Simulation summary

Mg2CdZnO4 [P-4m2] by PBEsol -> formation energy from the elements -1.93 eV/atom
Ga1 Ir1 Mg1 Ti1 [F4̄3m] by LDA -> theoretical E_g 1.01 eV
Au1 Cu2 Ir1 [R3m] by PET-OMat-S (machine-learned potential) -> shear modulus (VRH average) 61.72 GPa, VRH Young's modulus 166.4 GPa, elastic stiffness constant C11 310.8 GPa, elastic stiffness constant C12 156.8 GPa, elastic stiffness constant C13 116.5 GPa, elastic stiffness constant C33 256.3 GPa
MgHg3S4 [P3m1] by OFR2 -> average volume per atom 24.9 Å³ per atom
scheelite LaNbO₄ by r²SCAN+SOC -> average volume per atom 14.2 Å³ per atom [lab value: LaNbO4 (C2/c): volume 13.85 Å³/atom (diffraction)]
full-Heusler Co₂FeAl by EAM (force field) -> lowest optical-branch frequency at the BZ center (negative for an imaginary mode) 194.8 cm⁻¹
MgSe [R3m], +1.6% uniaxial strain along [1-100] by WC -> theoretical smallest direct gap 2.499 eV [lab value: unstrained MgSe (zinc blende, F-43m): band gap 4.05 eV (300 K)]
Mg2AuGaSe4 [I-42m], at 6 GPa by MN15 -> average volume per atom 23.2 Å³ per atom
cubic CdTe, +1.6% uniaxial strain along [110] by PBEsol -> E_strained − E_unstrained 0.993 meV/atom, longitudinal stress in uniaxial tension (+) or compression (−) 0.626 GPa
Ca2 H1 P1 [P3̄m1] by PBEsol -> formation energy from the elements -0.71 eV/atom
Al1 Lu2 Pt1 [Amm2] by BEEF-vdW -> DOS near E_F (about ±0.2 eV) 0.860 states/eV per atom, average band velocity magnitude at E_F 2.989 10⁵ m/s
Co1 O3 Sr2 [Immm] by rigid-ion Morse (force field) (remark: doubtful: it relaxed to a cell whose proportions differ from the given one's by over 8%) -> bulk modulus B 82 GPa